Simulation summary

crystal & symmetry & case & functional & result & observed \\
\hline
W2PbBa3O6F8 & No. 1 & - & r²SCAN0 & computed minimum direct band gap 5.889 eV & - \\
Ti-Mo-Cu compound Ti3MoCu4 & No. 166 & - & MACE-MPA-0 (machine-learned potential) & volume per atom 14 Å3/atom & - \\
Cu2HgSnS4 & I-42m & -4.5% uniaxial strain along [100], other dimensions held & AM05 & computed energy gap 0.0 eV & unstrained Cu2HgSnS4 (I-42m): band gap 0.83 eV (powder, UV/Vis/NIR diffuse reflectance) \\
γ-Ta2Ba4O9 & No. 176 & under uniaxial strain of -1.2% in the [1-100] direction & LC-ωPBE & computed energy gap 10.9 eV & - \\
ZnGaAlS4 (zinc gallium aluminum sulfide) & No. 82 & - & DFT-r2SCAN & harmonic mean of the directional hole effective masses 0.563 m_0 & - \\
TiSn2Se6 (titanium tin selenide) & - & free-standing 2D crystal, biaxial in-plane strain ε = +4% & DFT-r2SCAN & strain energy per atom 29.87 meV per atom; mean in-plane 2D stress (positive = tensile) 2.713 N/m & - \\
Fe-Au-Cu compound FeAu9Cu2 & No. 123 & - & EAM (force field) & elastic stiffness constant C44 58.21 GPa; Poisson's ratio (Hill) 0.386; speed of sound (longitudinal, polycrystalline) 3.557 km/s; polycrystalline transverse sound velocity 1.530 km/s; Debye temperature (elastic) 205.8 K & - \\
FeTi2Ge2 & P4/mbm & - & SevenNet-0 (machine-learned potential) & volume per atom 15 Å3/atom & - \\
Cu2YAs2Te2O4 & No. 139 & - & rev-vdW-DF2 & volume per atom 16 Å3/atom & - \\
SrNiCuAu & Pm & - & HLE17 & computed energy gap 0.0 eV & - \\
RbRhSe2 (rubidium rhodium selenide) & No. 166 & - & DFT-HSE06 & computed energy gap 1.8 eV & - \\
Zn4SSe3 & No. 38 & under uniaxial strain of -1% in the [010] direction & DFT-r2SCAN & unit cell dimension a 3.957 angstrom; unit-cell edge length b 7.835 angstrom; lattice constant c 11.25 angstrom; crystallographic density D_x 5.049 g cm⁻³; average nearest-neighbor distance 2.389 angstrom; min. S–1NN distance 2.347 angstrom & - \\